Computed values

CsCl-type barium sulphide was studied in MACE-MPA-0 (machine-learned potential), where its volume equals 28.8 Å³ per atom. Experimentally, BaS (Fm-3m) has a volume of 32.58 Å³/atom (diffraction).
orthorhombic SnAu3Cu2 [#65] was studied in DFT (PBEsol), where its lowest optical phonon at the zone centre (negative if imaginary) equals 46.38 cm⁻¹.
PtPd2Au [P4/mmm] was studied in r2SCAN meta-GGA, where its volume equals 15.6 Å³ per atom.
Within HSE06 hybrid DFT, HgSe [P3221] (+2.4% uniaxial strain along [1-100]) is found to have a volume of 29.8 Å³ per atom. When unstrained HgSe (F-43m) is measured, the volume is 27.98 Å³/atom (diffraction).